Computed values

Within rSCAN, rock-salt BaTe in Fm-3m is found to have a volume per atom of 44.3 Å³ per atom. When BaTe (Fm-3m) is measured, the volume is 42.62 Å³/atom (diffraction).
SnSi5 in P3m1 was studied in DFT-PBE (remark: without LO-TO splitting), where its maximum zone-center phonon frequency (no LO-TO splitting) equals 477 cm-1.
Within PET-OMat-S+D3(BJ) (machine-learned potential), ordered Hf0.5Zr0.5O2 in Pmmn (uniaxially strained by +1% along [100]) is found to have an E_strained − E_unstrained of 0.862 meV per atom and a stress along the uniaxial loading direction (positive for tension) of 2.419 GPa.
HfZr2CN2 in I4mm (+2.4% biaxial strain in the (001) plane) was studied in DFT-PBEsol, where its average DOS within approximately ±0.2 eV of the Fermi level equals 0.286 states/eV per atom.